Calculated properties

GaSiSbN4 [R3, No. 146]; rVV10; me* 0.32 m_0
YNi4Cd [F-43m, No. 216]; DFT-HSE06; N(E) within ~0.2 eV of EF 0.361 states/eV per atom
CaPdO3 [P6_3/mmc, No. 194]; optB86b-vdW; calculated smallest valence-to-conduction band gap at the same k-point 1.750 eV
LuAgCuAl [F-43m]; DFT-r2SCAN; elastic tensor component C44 28.40 GPa; Poisson's ratio (Voigt–Reuss–Hill average) 0.388; isotropic aggregate VP 3.942 km/s; transverse wave speed cT in a polycrystalline solid 1.686 km/s; θD from the mean sound velocity 219.1 K
Ni3C [P6_322, No. 182], (10-10) biaxial strain, ε = +1.5%; DFT-r2SCAN; unit cell dimension c 4.343 angstrom; volumetric mass density 8.066 g cm⁻³; mean NN distance 1.873 angstrom; minimum first-shell distance around C 1.873 angstrom; longest C–X distance (X = first-shell neighbor) 1.887 angstrom; strain along the (10-10) plane normal -1.632 %; vs lab value: unstrained Ni3C (R-3c): density 7.88 g/cm³ (X-ray)
SrCu2SiS4 [I-42m, No. 121]; MACE-MPA-0 (machine-learned potential) (remark: doubtful: it relaxed to a cell whose proportions differ from the given one's by over 8%); formation energy from the elements -0.88 eV per atom
Sc3Ti3P2As3Sb [Cm]; PET-MAD-S 1.6 (machine-learned potential); lowest optical-branch frequency at the BZ center (negative for an imaginary mode) 71.92 cm^-1
ordered Sn0.5Si0.5C [Pmm2, No. 25]; rev-vdW-DF2; atomic volume 15.0 A^3/atom
CTe2 [Cmce], at 2 GPa; mTASK; calculated Eg 0.00 eV
K2CdSnI6 [R3, No. 146], +2% biaxial strain parallel to (0001), zero out-of-plane strain; DFT-r2SCAN; me* 0.36 m_0
Fe2PtAl3 [P4/mmm, No. 123], +2% [100] uniaxial strain, lateral dimensions fixed; DFT (LDA) (remark: doubtful: the result may owe much to the strain of another method's geometry); N(E) within ~0.2 eV of EF 0.773 states/eV per atom; spin polarisation of the electronic states near the Fermi level -45.45 %; maximum spin magnetic moment on a single atom 0.361 Bohr magnetons
Sc6Sn2S [P-3m1, No. 164]; SevenNet-0 (machine-learned potential); elastic tensor component C44 10.71 GPa; Poisson's ratio (Voigt–Reuss–Hill average) 0.417; isotropic aggregate VP 4.591 km/s; transverse wave speed cT in a polycrystalline solid 1.731 km/s; θD from the mean sound velocity 208.4 K
Fe5Ni7 [C2/m, No. 12]; DFT-r2SCAN (remark: doubtful: it includes the strain energy of another functional's geometry); formation energy from the elements -0.06 eV per atom
GeTa2C2Sn [I-4m2, No. 119]; PET-MAD-S 1.6 (machine-learned potential) (remark: doubtful: it relaxed to a cell whose proportions differ from the given one's by over 8%); lowest optical-branch frequency at the BZ center (negative for an imaginary mode) 19.48 cm^-1
Hg2BeTe3 [P-3m1, No. 164]; DFT-HSE06; atomic volume 24.9 A^3/atom
SrSbO3 [C2/m, No. 12]; TASK; me* 0.33 m_0
Au2SnSb2 [R-3m, No. 166], (0001) biaxial strain, ε = +1.5%; DFT-PBEsol; atomic volume 23.6 A^3/atom
Fe3In [Fm-3m, No. 225]; DFT-r2SCAN; N(E) within ~0.2 eV of EF 0.912 states/eV per atom; average Fermi velocity 3.030 10⁵ m/s; spin polarisation of the electronic states near the Fermi level -66.97 %; elastic tensor component C11 78.64 GPa; elastic tensor component C12 170.1 GPa; elastic tensor component C44 29.94 GPa
TlPbCl3 [Pnma, No. 62]; evGW0@PBEsol; calculated smallest valence-to-conduction band gap at the same k-point 4.402 eV
Ni5GaP [P4/mmm, No. 123], (100) biaxial strain, ε = -1%; DFT-HSE06; N(E) within ~0.2 eV of EF 0.096 states/eV per atom; strain energy Es 2.155 meV atom⁻¹; mean in-plane stress (negative in compression) -3.148 GPa
Sn2Ge3SSe4 [R3m, No. 160], +2.4% biaxial strain parallel to (10-10), zero out-of-plane strain; DFT-HSE06; calculated Eg 0.57 eV
ZnRh7 [Fm-3m, No. 225]; GFN1-xTB (tight binding); atomic volume 14.1 A^3/atom
MoGa2 [P6_222, No. 180]; PET-OMAD-S (machine-learned potential); bulk modulus B0 109 GPa
Ti2Mo2C3 [R3m, No. 160]; MACE-MPA-0 (machine-learned potential); lowest optical-branch frequency at the BZ center (negative for an imaginary mode) 71.37 cm^-1
Ta3NbCo8Ga4 [Pm-3m, No. 221], in the ferromagnetic phase; DFT-PBEsol; net magnetization 0.49 μ_B/atom
Co2PdNi4 [I4mm, No. 107]; DFT-PBEsol; net magnetization 0.90 μ_B/atom
Ni4AuIn [C2/m], at 2.5 GPa; BEEF-vdW; N(E) within ~0.2 eV of EF 1.313 states/eV per atom
FePt2Ni [I4/mmm, No. 139]; BLYP; N(E) within ~0.2 eV of EF 1.022 states/eV per atom; average Fermi velocity 2.925 10⁵ m/s; spin polarisation of the electronic states near the Fermi level -54.78 %; maximum spin magnetic moment on a single atom 3.196 Bohr magnetons
SnCdSSe [P2/m, No. 10]; MACE-MPA-0 (machine-learned potential); bulk modulus B0 58 GPa
Mn2Hg2SeTe3 [Cm, No. 8], in the unit cell of Zn2Hg2SeTe3; DFT-r2SCAN; net magnetization 1.25 μ_B/atom
epsilon-Ti2N [P4_2/mnm, No. 136], -1.5% strain applied along the [001] axis; PET-OMat-S (machine-learned potential); atomic volume 12.4 A^3/atom; vs lab value: unstrained Ti2N (P42/mnm): volume 12.37 Å³/atom (diffraction)
Y3RhAgPdGa3 [P-6], -0.75% uniaxial strain along [11-20]; DFT-PBEsol; atomic volume 19.3 A^3/atom